- Ge₂SeS, 2D form: PET-OMat-S (machine-learned potential) formation energy -0.22 eV atom⁻¹
- cubic tantalum monocarbide: RPBE V/N 11.3 Å^3/atom [expt.: volume = 11.04 Å³/atom (diffraction)]
- MgCuO₂ in Pmc2₁: PET-OMat-S (machine-learned potential) lowest optical-branch frequency at the BZ center (negative for an imaginary mode) 105.6 1/cm
- CuSr₂CBr in P4mm, lattice parameters set to NaSr₂CBr values: GGA-PBEsol DOS near EF (about ±0.2 eV) 0.415 states/eV per atom
- beta-Si3N4 in P63/m, +2.4% uniaxial strain along [0001]: GGA-PBE V/N 10.8 Å^3/atom [expt.: unstrained Si3N4 (P63/m): volume = 10.40 Å³/atom (295 K, diffraction)]
- Co₄GeSi₃ in P2₁, +1.2% axial strain in the [010] direction: SevenNet-l3i5 (machine-learned potential) V/N 12.1 Å^3/atom
- Li₄Na₂HgPb in P4/mmm: GGA-PBEsol V/N 20.7 Å^3/atom
- Ta5NbRu6 in C2/m: GGA-PBEsol formation energy -0.28 eV atom⁻¹
- 4H-carborundum, under biaxial strain of +4.5% in the (0001) plane: GGA-PBE lowest optical-branch frequency at the BZ center (negative for an imaginary mode) 189.3 1/cm, ⟨ε∞⟩ 7.408 [expt.: unstrained SiC (4H, P63mc): electronic permittivity = 6.78 (along c)]
- ZrTaCSi in R3m, at a pressure of 6 GPa: GGA-PBEsol theoretical band gap Eg 0.00 eV
- VMoN₂ in P6̄m2, lattice parameters set to NbMoN₂ values: GGA-PBE mean NN distance 2.193 Å, mean V-site bond distance (CN = 6) 2.162 Å
- HfNbSi2O8 in P-4m2: MACE-MPA-0 (machine-learned potential) formation energy -2.57 eV atom⁻¹
- PtSb in P6₃/mmc, from an initial WZ structure: LAK V/N 25.9 Å^3/atom
- MoSTe, sheet: HSE (remark: doubtful) EA 5.16 eV
- Ba₂HgCuO₄ in P4/mmm, under biaxial strain of +0.8% in the (100) plane: optB88-vdW theoretical band gap Eg 0.00 eV
- PbSi₅C₆ in P3m1: PBE+D3(BJ) (remark: doubtful: it includes the strain energy of another functional's geometry) formation energy 0.15 eV atom⁻¹
- ScYSi2O7 in C2, on the lattice of ScInSi2O7: GGA-PBE (remark: without LO-TO splitting) highest Γ-point phonon frequency 1044 1/cm
- α-nickel monosulfide: SevenNet-0 (machine-learned potential) V/N 13.3 Å^3/atom [expt.: volume = 13.60 Å³/atom (diffraction)]
- ZrTi₃S₈, 2D form: PBE+rVV10L EA 5.74 eV
- wurtzite GaP in P63mc, -2% biaxial strain in the (10-10) plane: GGA-PBEsol (remark: without LO-TO splitting) highest Γ-point phonon frequency 385 1/cm [expt.: unstrained GaP (F-43m): highest zone-centre phonon = 366 cm⁻¹ (300 K, infrared reflectivity)]
- γ-indium(II) selenide in R3m: SevenNet-0+D3(BJ) (machine-learned potential) V/N 29.8 Å^3/atom
- perovskite yttrium orthochromite, under biaxial strain of +1% in the (100) plane: revTPSS (remark: not the ground state) net magnetization 0.60 μB/atom
- bismuth trioxide in R3̄c, lattice parameters set to Tl₂O₃ values: HSE03 theoretical band gap Eg 2.27 eV [expt.: Bi2O3 (phase not stated): band gap = 2.8 eV (n-type electrode)]
- wurtzite AlSb in P63mc, started as Cmc21: HSEsol theoretical band gap Eg 1.56 eV [expt.: AlSb (phase not stated): band gap = 1.65 eV (77 K, indirect)]
- In3Al2As2Sb3 in Imm2, -0.75% biaxial strain in the (001) plane: GGA-PBE a 4.410 Å, lattice parameter b 4.412 Å, lattice constant c 31.55 Å, density ρ 4.942 g/cc, mean NN distance 2.674 Å, minimum first-shell coordination distance d_min of As 2.551 Å
- Bi2Sb2P3Br3 in Cm: r²SCAN (remark: doubtful: it includes the strain energy of another functional's geometry) formation energy 0.00 eV atom⁻¹
- Rb₂NaScF₆ in Fm3̄m: SevenNet-l3i5 (machine-learned potential) V/N 16.7 Å^3/atom
- Cd₃SeTe₂ in P3m1, -1% axial strain in the [0001] direction: PET-MAD-S 1.6 (machine-learned potential) strain energy per atom 0.543 meV/atom, uniaxial tensile stress (negative in compression) -0.496 GPa
- Ti₃Cr₂N₅ in C2/m, under biaxial strain of -0.8% in the (010) plane: MACE-MPA-0 (machine-learned potential) strain energy per atom 1.859 meV/atom, mean biaxial stress (tension positive) -4.275 GPa
- Pt₂Pd₃Ge₂Si₃ in P3m1, lattice parameters set to Pt₂Ni₃Ge₂Si₃ values: GGA-PBEsol theoretical band gap Eg 0.00 eV
- titanium(IV) telluride, 2D form: GGA-PBEsol (remark: doubtful) electron work function 4.85 eV
- hafnium orthosilicate in I4̄m2: GGA-PBE V/N 11.4 Å^3/atom [expt.: HfSiO4 (I41/amd): volume = 10.73 Å³/atom (diffraction)]